| formula | symmetry | case | functional | remark | result | experiment |
|---|---|---|---|---|---|---|
| CdNiSe2 | R3m | (11-20) surface, 8.2 Å film | r2SCAN meta-GGA | - | density of states N(E) averaged over approximately EF ± 0.2 eV 0.289 states/eV per atom; spin polarization P close to the Fermi level 45.41 %; highest spin magnetic moment among all atomic sites 0.947 Bohr magnetons | - |
| Si6GeCSn4 | Pm | Al substituting for Si (site 2 of 6), 8.33% Al | r2SCAN meta-GGA | - | cell length a 5.735 Å; cell parameter along the b axis 3.834 Å; cell parameter along the c axis 12.27 Å; average nearest-neighbor distance at the 4-coordinate dopant site 2.452 Å; lattice volume change on a per-atom basis 0.942 % | - |
| BP | P63/mmc | - | HSE06 hybrid DFT | - | calculated Eg (direct) 0.563 eV | BP (F-43m): smallest direct gap = 4.25 eV (film, photo- and electroreflectance) |
| monoclinic Cd2HgZn2Se5 (cadmium mercury zinc selenide) | #8 | - | Stillinger-Weber (force field) | - | Hill shear modulus 27.38 GPa; Young's modulus (Voigt–Reuss–Hill average) 71.05 GPa; max. Γ phonon freq. (computed cell) 318.2 cm⁻¹ | - |
| ZrTiS2Se2 | Pm | sheet, 2 layers | PBE+D3(BJ) | - | energy of cleavage 0.51 J/m² | - |
| trigonal SnGe3 (tin germanide) | #156 | neutral Sn on the Ge site (site 2 of 6), 32-atom supercell, Ge-rich conditions | SevenNet-l3i5+D3(BJ) (machine-learned potential) | - | defect formation enthalpy ΔHf -0.18 eV | - |
| pyrite-type copper ditelluride | - | - | GGA-PBE | - | density of states N(E) averaged over approximately EF ± 0.4 eV 0.616 states/eV per atom | - |
| Zn5In | R32 | Al substituting for Zn (9-fold site), 1 in 20 | MACE-MPA-0 (machine-learned potential) | - | substitution energy 0.22 eV | - |
| tetragonal Cr2Nb2CN | #99 | N-site O, sublattice concentration 1/4 | GGA-PBEsol | - | density of states N(E) averaged over approximately EF ± 0.4 eV 0.451 states/eV per atom | - |
| monoclinic Sb4SeTe5 | #12 | - | GGA-PBEsol | - | minimum optical phonon frequency ω_min at the Γ point (imaginary modes negative) 38.65 cm⁻¹ | - |
| zinc-blende magnesium telluride | - | - | GGA-PBE | - | volume 34.4 Å3/atom | MgTe (P63mc): volume = 33.00 Å³/atom (diffraction) |
| WMo3S8 | Pm | - | DFT-LDA | doubtful: it includes the strain energy of another functional's geometry | E_form -0.89 eV atom⁻¹ | - |
| monoclinic calcium metavanadate | #12 | (1 1 0) surface plane, 10.4 Å thin film | r2SCAN meta-GGA | - | E_vac − E_CBM 4.85 eV | - |
| beta-tin-type indium antimonide | #119 | - | GGA-PBEsol | - | density of states N(E) averaged over approximately EF ± 0.2 eV 0.406 states/eV per atom; average electron speed at the Fermi level 12.10 10⁵ m/s | - |
| Zr2PtCu | - | (110) film, about 9 Å thick | GGA-PBE | - | density of states N(E) averaged over approximately EF ± 0.2 eV 1.006 states/eV per atom | - |
| SnGeSb4Te8 | P2/m | - | r2SCAN meta-GGA | - | E_form 0.00 eV atom⁻¹ | - |